| Formula | Space group | Case | Method | Remark | Volume [Å³/atom] | experiment |
|---|---|---|---|---|---|---|
| Bi1 Br6 Ca1 Cs1 | P-31c | - | HSE06 hybrid DFT | - | 44.0 | - |
| Pt1 Se4 Ti1 | P2/m | - | rev-vdW-DF2 | - | 21.6 | - |
| Ba1 Li1 Lu1 Te3 | P2₁/m | - | DFT (PBEsol) | - | 31.7 | - |
| Ga1 Mn6 Sn1 | P4/mmm | - | MACE-MPA-0 (machine-learned potential) | not the ground state | 13.7 | - |
| C₇H₄BrNO | P2₁ | P = 4 GPa | rVV10 | - | 9.7 | C7H4BrNO (P21) at ambient pressure: volume = 11.71 Å³/atom (100 K, diffraction) |
| As1 Ca1 Hg1 | C2/m | - | OFR2 | - | 25.1 | - |
| Hf2 Si2 Ta1 | P4/mbm | - | r2SCAN meta-GGA | - | 17.1 | - |
| Fe1 H6 Pb2 | Fm-3m | - | DFT-LDA | - | 10.3 | - |
| Ca1 Pb2 S3 | I4/mmm | - | DFT (PBEsol) | - | 24.8 | - |
| ZrSn2S4Se2 | Cm | - | r2SCAN+D3(BJ) | - | 24.3 | - |
| As1 Ge1 Ru2 Sr1 | Fmm2 | Fmm2-ordered | PET-OMAD-S (machine-learned potential) | - | 18.7 | - |
| Cu4 In2 Sb1 Sn1 | Pm | - | DFT (PBEsol) | - | 17.6 | - |
| Nb3 Pt4 | I4/mmm | - | DFT (PBEsol) | - | 16.2 | - |
| Co1 Cu4 Nb1 | F-43m | - | DFT (PBEsol) | - | 12.1 | - |
| Cu1 Mo1 Nb2 | P4/mmm | - | OFR2 | - | 15.6 | - |
| Fe2 Pt5 Zn1 | I4/mmm | non-spin-polarized | r2SCAN meta-GGA | - | 13.8 | - |
| Lu1 O1 P1 V1 | Pmma | - | r2SCAN+D3(BJ) | - | 16.7 | - |
| Co1 Ta1 | Pm-3m | - | SOGGA | not the ground state | 13.9 | - |
| Ca1 Ge2 S3 | P-3m1 | - | HSE06 hybrid DFT | - | 21.1 | - |
| Ba3 O8 P2 | R-3m | - | r2SCAN meta-GGA | - | 14.7 | volume = 14.63 Å³/atom (300 K, diffraction) |
| Ir1 La1 Pd1 | Imma | biaxially strained by +4.5% in the (001) plane | HSE06 hybrid DFT | - | 19.7 | - |
| Cu1 P2 Zr1 | P4/nmm | P = 6 GPa | PET-OMat-S (machine-learned potential) | - | 14.4 | - |
| Co5 Ni1 Se8 | F-43m | - | MACE-MPA-0 (machine-learned potential) | - | 17.5 | - |
| Cr3 Fe1 | Cmcm | biaxially strained by -2.4% in the (001) plane | PET-OMat-S (machine-learned potential) | - | 11.1 | - |
| C2 N2 Se3 | Pnma | P = 2 GPa | r2SCAN+D3(BJ) | - | 18.9 | C2 N2 Se3 (Pnma) at ambient pressure: volume = 21.32 Å³/atom (125 K, diffraction) |
| epsilon1-Cu₃Ge | - | ε_[010] = +0.8%, uniaxial | DFT (PBEsol) | - | 12.3 | - |
| Al4 Rh1 Sc1 Sn1 | P4/mmm | biaxially strained by +0.5% in the (100) plane | r2SCAN meta-GGA | - | 18.0 | - |
| Mg1 Mn1 Pt1 Rh1 | F-43m | - | rMS-RPBEl | - | 14.7 | - |
| Ag3 P1 Se4 | Pmn2₁ | biaxially strained by -1.5% in the (001) plane | PET-OMat-S+D3(BJ) (machine-learned potential) | - | 23.2 | - |
| Al1 Sb1 Sc2 | Cmcm | - | r2SCAN meta-GGA | - | 23.6 | - |
| Fe2 Pb3 Rh8 Sn1 Zn2 | I4/mmm | ε_[001] = -0.8%, uniaxial | DFT (PBEsol) | - | 15.2 | - |
| Mo1 Se2 | P-6m2 | P = 4 GPa | HSE06+D3 | - | 19.2 | - |